1. Cd4SSe2Te (space group Pmm2, orthorhombic): PET-OMAD-S (machine-learned potential) B0 50 GPa
2. HfZrCSe (space group P-6m2): vdW-DF-C09 electronic density of states near the Fermi level (within about 0.2 eV) 0.188 states/eV per atom
3. Zn2Ga2Sn (space group P-3m1, trigonal): r2SCAN electronic density of states near the Fermi level (within about 0.2 eV) 0.419 states/eV per atom, ħω_p (directional average) 9.695 eV, in-plane Drude plasma frequency 8.996 eV, ħω_p,c 10.96 eV, directionally averaged resistivity–mean free path product 7.299 10⁻¹⁶ Ω m², ρλ perpendicular to the c-axis 8.543 10⁻¹⁶ Ω m²
4. NbTaSi2C4 (space group P3m1, trigonal), -0.8% uniaxial strain along [11-20]: PET-OMAD-S (machine-learned potential) (remark: without LO-TO splitting) highest-frequency Γ mode without LO–TO splitting 724 cm-1
5. RbKAu4P2 (space group I-4, tetragonal): LDA theoretical minimum direct energy gap 0.559 eV
6. Rb2InBiIBr5 (space group P1, triclinic): PET-OMat-S (machine-learned potential) average volume per atom 43 A^3/atom
7. NbAl (space group P21/m, monoclinic): r2SCAN B0 151 GPa
8. rock-salt strontia (space group Fm-3m, cubic): PBEsol average volume per atom 17 A^3/atom [experiment: volume 17.18 Å³/atom (diffraction)]